Simulation summary

Calculations on Ag4CuAl5 in P-6m2 with MACE-MPA-0 (machine-learned potential) yield a bulk modulus of 80 GPa.
With MACE-MPA-0 (machine-learned potential), we obtain for BeZnSe2 in Pna2_1 (under an applied pressure of 3 GPa) a cell volume per atom of 19.7 Å^3/atom.
With r²SCAN, we obtain for LuAgSSe in R-3m ((11-20) biaxial strain, ε = +1.5%) a lowest q = 0 optical phonon frequency ν_opt (minus sign if imaginary) of 44.16 cm^-1, a mean electronic dielectric constant ε_∞ of 7.577 and a mean long-wavelength refractive index of 2.753.
Calculations on TiZr2S3Se3 in P3m1 (lattice fixed to that of HfZr2S3Se3) with r²SCAN+D3(BJ) yield a computed energy gap of 0.57 eV.
With GGA-PBEsol, we obtain for Hf2Rh in P-3m1 a bulk modulus of 154 GPa.
With HSE, we obtain for Ta3Pd in Pm-3n (remark: doubtful: it includes the strain energy of another functional's geometry) an E_form of -0.21 eV atom⁻¹.
With HSE06+D3(BJ), we obtain for PoTeSe4 in P2/m (+5.4% shear strain between [100] and [010]) a computed direct gap E_g,dir of 0.582 eV.
With rev-vdW-DF2, we obtain for tellurobismuthite (Bi2Te3) (+1.5% [11-20] uniaxial strain) a computed direct gap E_g,dir of 0.252 eV. As measured, unstrained Bi2Te3 (R-3m) has a smallest direct gap of 0.18 eV.
With r²SCAN, we obtain for NbRu3 in I4/mmm (lattice fixed to that of NbAl3) a (ρλ)_ab of 6.385 10⁻¹⁶ Ω m² and a product of resistivity and electron mean free path along the c direction of 4.579 10⁻¹⁶ Ω m².
Calculations on LaRhPoO6 in P312 with r²SCAN yield an E_form of -1.72 eV atom⁻¹.
With GGA-PBEsol, we obtain for Zr3TaN in Pm-3m a bulk modulus of 168 GPa.
With r²SCAN, we obtain for Rb2TeO2F4 in I4/m (-1.6% [001] uniaxial strain) a lowest q = 0 optical phonon frequency ν_opt (minus sign if imaginary) of 52.61 cm^-1, a mean electronic dielectric constant ε_∞ of 2.124, a mean long-wavelength refractive index of 1.458 and an optical birefringence (extraordinary minus ordinary) of 0.043.
With PET-OMat-S (machine-learned potential), we obtain for Mg2CoZnCu2 in C2/m a cell volume per atom of 14.4 Å^3/atom.
With PET-OMat-S (machine-learned potential), we obtain for Hf2WIn in P4/mmm a cell volume per atom of 20.3 Å^3/atom.
With TASK, we obtain for MgB2SiO6 in R-3 a computed energy gap of 8.07 eV.
Calculations on SrLaZn2Sb2 in P-3m1 with r²SCAN yield a cell volume per atom of 27.3 Å^3/atom.
Calculations on BaSrI2Cl2 in R3m with r²SCAN yield a mean electronic dielectric constant ε_∞ of 3.142, a mean long-wavelength refractive index of 1.772 and an optical birefringence (extraordinary minus ordinary) of -0.004.
Calculations on MgPt5P in P4/mmm with HSEsol yield a computed energy gap of 0.00 eV.
With r²SCAN, we obtain for Zn2PbO4 in Fd-3m (remark: without LO-TO splitting) a highest optical phonon frequency at Γ of 620 cm^-1.
Calculations on KBeAs in P-6m2 (lattice fixed to that of KBeP) with HSE (remark: without LO-TO splitting) yield a highest optical phonon frequency at Γ of 645 cm^-1.
Calculations on Ti4AsSbBi2 in P2/m with TM yield a mean density of states in a window of roughly ±0.2 eV centred on E_F of 0.674 states/eV per atom.
With GGA-PBEsol, we obtain for LaIrCuZn in R3m a Debye characteristic temperature from elastic data of 229.9 K.
Calculations on SrMoF6 in I4/m (-1% [110] uniaxial strain) with MACE-MPA-0 (machine-learned potential) yield a cell volume per atom of 21.9 Å^3/atom.
With r²SCAN, we obtain for Ga4Sb3P in P-43m (-1.5% [111] uniaxial strain) a lowest q = 0 optical phonon frequency ν_opt (minus sign if imaginary) of 63.25 cm^-1.
Calculations on HfSi in Cmcm with r²SCAN yield an electron-phonon interaction constant lambda of 0.169 and an electronic mean free path ℓ at 300 K of 20.44 nm.
Calculations on Li2GeTe3 in Imm2 with HSE yield a computed direct gap E_g,dir of 0.719 eV and a direction-averaged hole mass m_h (harmonic mean) of 0.754 m₀.
Calculations on Mg3HfTi2N6 in C2/m with LAK (remark: doubtful: it includes the strain energy of another functional's geometry) yield an E_form of -1.56 eV atom⁻¹.
Calculations on NbAuLi in Cmme (under an applied pressure of 6 GPa) with SG4 yield a mean density of states in a window of roughly ±0.2 eV centred on E_F of 0.492 states/eV per atom.
With GGA-PBEsol, we obtain for BaIrF6 in R-3m a lowest q = 0 optical phonon frequency ν_opt (minus sign if imaginary) of -25.45 cm^-1.
With GGA-PBEsol, we obtain for GaBP2 in P3m1 (-1% [1-100] uniaxial strain) (remark: without LO-TO splitting) a highest optical phonon frequency at Γ of 707 cm^-1.
Calculations on GaAl2N3 in I-4m2 (-3% [001] uniaxial strain) with r²SCAN yield a computed energy gap of 3.86 eV. Measurements on GaAl2N3 (alloy, P63mc) find a band gap of 4.87 eV (film, optical transmittance and reflectance).
Calculations on HgAlSI in P3m1 with DFT-LDA yield a bulk modulus of 28 GPa.